First-principles data

LDA (VWN) predicts that cubic Te (tellurium) [Pm3̄m, #221] (input structure in space group C2/m) has a calculated band gap of 0.0 eV. In the lab, Te (P3121) shows a band gap of 0.33 eV. r2SCAN predicts that monoclinic Nb₂TiVSe₈ [C2/m, #12] (+0.75% isotropic strain within the (001) plane) has a density of states within about 0.4 eV of the Fermi level of 0.440 states/eV per atom, a spin polarisation near the Fermi level of 54.42 % and a largest spin moment on one atom of 1.847 μB. PBE gives TbCr6Ge6 [P6/mmm] a lattice constant a of 5.110 Å and a lattice constant c of 8.321 Å. PET-OMAD-S+D3(BJ) (machine-learned potential) gives trigonal WMo₂S₆ [P3m1, #156] (+1% strain applied along the [112̄0] axis) an energy relative to the unstrained cell of 1.085 meV/atom and a uniaxial stress, positive in tension of 2.187 GPa. PBEsol gives C15 ScAl₂ [Fd3̄m, #227] (+4.5% isotropic strain within the (001) plane) a lowest optical phonon at the zone centre (negative if imaginary) of 132.7 cm⁻¹. PET-OMat-S (machine-learned potential) gives orthorhombic InS (indium monosulfide) [Pnma, #62] a volume of 24 Å³ per atom. Experiment gives it a volume of 23.28 Å³/atom (diffraction). PBEsol predicts that In3Al2NSb4 [R3m] (on the lattice of In3Al2NAs4) (remark: doubtful) has a density of states within about 0.2 eV of the Fermi level of 0.127 states/eV per atom. PBE predicts that trigonal ordered W₀.₂₅Mo₀.₇₅N [P3̄m1, #164] (remark: doubtful: it includes the strain energy of another functional's geometry) has a formation energy of -0.4 eV per atom.